Computed values

1. cubic thallium lead iodide (Pm-3m), at p = 4 GPa: PBEsol orientationally averaged effective hole mass (harmonic average) 0.056 mₑ
2. cubic ordered In0.75Ga0.25Sb (P-43m): PBE+D3 V/N 34.3 Å3/atom
3. marcasite iron disulfide (Pnnm), (001) biaxial strain, ε∥ = +2%, ε⊥ = 0: HSE06 calculated Eg^dir 2.638 eV
4. cubic strontium stannate (Pm-3m), keeping the BaSnO3 lattice: HSE06@PBE calculated energy band gap 2.00 eV [experiment: unstrained SrSnO3 (Pnma): band gap 4.16 eV]
5. WTeO6 (P4mm): PET-OMAD-S (machine-learned potential) V/N 14.3 Å3/atom
6. rhombohedral ordered Mg0.5Zn0.5O (R3m), (0001) biaxial strain, ε∥ = +2.4%, ε⊥ = 0: r2SCAN (remark: without LO-TO splitting) highest optical phonon frequency at Γ 527 cm⁻¹
7. CaNb2O6 (Pbcn), +0.75% biaxial strain in the (001) plane: PBE0@PBE calculated Eg^dir 6.526 eV
8. trigonal Co2Rh (P-3m1): PBEsol magnetization M 1.31 Bohr magnetons per atom
9. Sn2SSe (Pmn21), +3% biaxial strain in the (010) plane: rev-vdW-DF2 unit-cell parameter a 4.235 Å, b lattice parameter 11.32 Å, c-axis lattice parameter 4.535 Å, density 5.322 g/cm^3, average distance from each atom to its closest neighbor 2.710 Å, minimum first-shell distance around S 2.636 Å
10. fluorite-type PtGa2 (Fm-3m): PBE C44 24.66 GPa
11. B2 iron rhodium (Pm-3m): SCAN density of states within about 0.2 eV of the Fermi energy 0.806 states/eV per atom, average electron speed at the Fermi level 3.330 10⁵ m/s, spin polarization ratio near the Fermi energy -80.89 %, maximum local spin moment 3.382 μ_B [experiment: ordered moment 3.3 μB (for Fe, neutron diffraction)]
12. rhombohedral Cd4Mg3S2Se5 (R3m): PBE density 4.242 g/cm^3, average distance from each atom to its closest neighbor 2.586 Å, unit-cell parameter a 4.264 Å, c-axis lattice parameter 73.19 Å, average distance from the Cd site to its 4 nearest neighbors 2.642 Å